Calculated properties

In experiments on InS (Pnnm), a = 4.443, b = 10.642, c = 3.94 Å (diffraction, on the paper's own axes) and the density is 5.18 g/cm³. According to GGA-PBEsol, orthorhombic InS has an a of 4.370 Å, a cell parameter along the b axis of 10.70 Å, a c of 3.949 Å, a density ρ of 5.285 g/cm3 and a mean nearest-neighbour distance of 2.517 Å.
According to r²SCAN, GaSbO4 in #14 has an average volume per atom of 11 Å^3/atom.
According to GGA-PBEsol, ordered CsK1.5Na0.5H2F in #5 has a ΔEf of -1.0 eV atom⁻¹.
According to PET-OMat-S (machine-learned potential), LaNiAl3 in I4mm has a second-order elastic constant C44 of 50.39 GPa, an isotropic Poisson ratio (VRH) of 0.272, a longitudinal sound speed in the polycrystalline material of 5.419 km s⁻¹, a transverse elastic wave velocity in the polycrystal of 3.031 km s⁻¹ and an elastic Debye temperature θD of 374.4 K.
According to rev-vdW-DF2, magnesium thallium oxide (MgTl2O2) in #166 has a computed Eg of 0.9 eV.
According to PBE0+SOC, Ba3HfTiSnO9 in #156 has a computed smallest direct gap of 5.430 eV.
At the GGA-PBEsol level, HgP2 in Pna21 shows an incompressibility of 65 GPa.
At the r2SCAN+D3(BJ)-ATM level, SrZrAs2O8 in C2/m shows a lowest Γ-point phonon frequency excluding acoustic modes (imaginary reported as negative) of -46.23 cm^-1, an average high-frequency dielectric constant of 3.141 and a long-wavelength refractive index n∞ averaged over polarisation directions of 1.772.
At the GGA-PBEsol level, Ag2ScBO4 in #82 (remark: without LO-TO splitting) shows a highest-frequency Γ mode without LO–TO splitting of 848 cm^-1.
According to HSE, BeMg4S4Te in #160 (remark: without LO-TO splitting) has a highest-frequency Γ mode without LO–TO splitting of 609 cm^-1.
According to PET-OMAD-S (machine-learned potential), AgPtCu4 in F-43m (remark: without LO-TO splitting) has a highest-frequency Γ mode without LO–TO splitting of 372 cm^-1.
At the SevenNet-0 (machine-learned potential) level, Ge5Si2C in #156 (+0.75% uniaxial strain parallel to [11-20]) (remark: without LO-TO splitting) shows a highest-frequency Γ mode without LO–TO splitting of 675 cm^-1.
According to PBEsol+D4, Na2ZnSiSe4 in #121 has a ΔEf of -0.8 eV atom⁻¹.
According to GGA-PBEsol, intermetallic AgCuAl in #107 (remark: without LO-TO splitting) has a highest-frequency Γ mode without LO–TO splitting of 260 cm^-1.
At the HSE level, cesium calcium chloride (Cs2CaCl4) in #139 shows a computed Eg of 6.4 eV.
According to LDA, barium tin sulfide (BaSnS3) in #167 (remark: doubtful: it includes the strain energy of another functional's geometry) has a ΔEf of -1.2 eV atom⁻¹.
According to r²SCAN, lead germanide (Pb2Ge3) in #12 (using the Sn2Ge3 cell parameters) has a computed Eg of 0.0 eV.
According to r²SCAN, ZrAu in P4/nmm has an average DOS within approximately ±0.4 eV of the Fermi level of 0.504 states/eV per atom.
According to r²SCAN, Mg2CdHgZn2Te6 in P2 (+1.2% biaxial strain in the (001) plane) has a strain energy of 2.194 meV atom⁻¹ and an average in-plane stress (σxx + σyy)/2 (tensile > 0) of 0.991 GPa.
According to r2SCAN+D4, ordered MgIn1.5Ga0.5O4 in #166 has an average volume per atom of 12 Å^3/atom.
At the GGA-PBEsol level, intermetallic CoMn3Ni4 in #123 (+2.4% strain along [110], no Poisson relaxation) (remark: not the ground state; without LO-TO splitting) shows a highest-frequency Γ mode without LO–TO splitting of 278 cm^-1.
According to GGA-PBEsol, intermetallic Pt2Au in #71 has an average DOS within approximately ±0.2 eV of the Fermi level of 1.349 states/eV per atom, an avg. Fermi velocity vF of 3.497 10⁵ m/s, a Drude ħω_p (rms average over x, y and z) of 6.796 eV and a ρ0λ averaged over transport directions of 5.742 10⁻¹⁶ Ω m².
At the GGA-PBEsol level, TiRhAg2 in I4/mmm (remark: without LO-TO splitting) shows a highest-frequency Γ mode without LO–TO splitting of 232 cm^-1.
At the optB88-vdW level, HfSi2GeO8 in #35 (P = 1.5 GPa) shows a computed Eg of 2.5 eV.